Calculated properties

- planar-constrained hexagonal h-Al$_{0.75}$Sc$_{0.25}$N with 16.7% of the cations replaced by Ga, Al$_{28}$Sc$_{12}$Ga$_8$N$_{48}$ SQS supercell, one configuration, coherent with wurtzite (0001) at +1% biaxial strain: r2SCAN+rVV10 (remark: not checked against measurements) lattice constant a 3.260 Å, lattice constant c 4.508 Å
- rutile-type TiO$_2$ with 2 substitutional Al on the Ti sublattice and 1 vacancy on the O sublattice per 8-formula-unit cell, lowest-energy configuration found, (001) film under -1% biaxial strain, space group Cm, ideal rutile axes with a ≤ b: r2SCAN+rVV10 (remark: not checked against measurements) lattice constant a 4.489 Å, lattice constant b 4.489 Å, lattice constant c 2.974 Å, volume per formula unit 29.95 Å³, largest deviation of a cell angle from 90° 1.7 degrees
- cubic (zinc blende) GaN with 12.5 cation% substitutional Be and compensating N vacancies (4.17% of N sites), cell and ions relaxed to zero stress, single Ga$_{42}$Be$_6$N$_{46}$ SQS cell: DFT (LDA) (remark: not checked against measurements) lattice constant a 4.416 Å
- LiCa2Ge3 (Pnnm), axes c < a < b: DFT (r2SCAN) lattice constant a 10.707 Å, lattice constant b 11.354 Å, lattice constant c 4.407 Å [measured: a = 10.73, b = 11.38, c = 4.43 Å (diffraction, on the paper's own axes)]
- polar orthorhombic (Pca21) HfO$_2$ with In on 12.5% of the cation sites and compensating vacancies on 3.12% of the O sites, cell and ions relaxed to zero stress, single Hf$_{28}$In$_4$O$_{62}$ SQS cell: r2SCAN+rVV10 (remark: not checked against measurements) lattice constant a 5.229 Å, lattice constant b 5.042 Å, lattice constant c 5.072 Å
- polar orthorhombic (Pca21) ZrO$_2$ with Ba on 6.25% of the cation sites and compensating vacancies on 3.12% of the O sites, (111) film, in-plane biaxial strain +2%, a single quasi-random Zr$_{30}$Ba$_2$O$_{62}$ configuration: DFT (r2SCAN) (remark: not checked against measurements; the polar phase is strongly distorted) lattice constant a 5.323 Å, lattice constant b 5.125 Å, lattice constant c 5.197 Å
- Ga,Ta-codoped polar orthorhombic Hf$_{0.5}$Zr$_{0.5}$O$_2$ (Pca2₁) with 6.25% Ga and 6.25% Ta on the cation sites, cell and ions relaxed to zero stress, single Hf$_{14}$Zr$_{14}$Ga$_2$Ta$_2$O$_{64}$ SQS cell: DFT (LDA) (remark: not checked against measurements) lattice constant a 5.196 Å, lattice constant b 4.969 Å, lattice constant c 4.997 Å
- Al-doped, O-deficient anatase TiO$_2$ (4 Al_Ti + 2 V_O in 8 f.u.), most stable arrangement identified, P1 cell fully relaxed at 0 GPa, ideal anatase axis convention with a ≤ b: DFT (LDA) (remark: not checked against measurements; the anatase cell is probably only metastable; the anatase cell is partly reconstructed) lattice constant a 3.361 Å, lattice constant b 3.656 Å, lattice constant c 10.211 Å, volume per formula unit 29.96 Å³, largest deviation of a cell angle from 90° 17.1 degrees
- anion-doped polar o-Hf$_{0.5}$Zr$_{0.5}$O$_2$ with 3.12% of the anion sites occupied by N and 1.56% of the O sites vacant as charge compensation, (001) film, in-plane biaxial strain 0%, a single quasi-random Hf$_{16}$Zr$_{16}$O$_{61}$N$_2$ configuration: DFT-PBEsol (remark: not checked against measurements) lattice constant a 5.238 Å, lattice constant b 5.036 Å, lattice constant c 5.074 Å
- wurtzite AlN with Sc on 16.7% of the cation sites, (0001) film at +1% biaxial strain, one quasi-random Al40Sc8N48 cell: DFT (r2SCAN) (remark: not checked against measurements) lattice constant a 3.215 Å, lattice constant c 4.963 Å
- layered hexagonal GaN co-doped with 8.33 cat% Mg and 8.33 cat% Hf, held flat, cell and ions relaxed to zero stress, single Ga$_{40}$Mg$_4$Hf$_4$N$_{48}$ SQS cell: DFT-PBEsol (remark: not checked against measurements) lattice constant a 3.367 Å, lattice constant c 4.657 Å
- zinc blende ZnO co-doped with 25% Li and 25% Sc on the cation sites, cell and ions relaxed to zero stress, single Zn$_{24}$Li$_{12}$Sc$_{12}$O$_{48}$ SQS cell: DFT (r2SCAN) (remark: not checked against measurements) lattice constant a 4.587 Å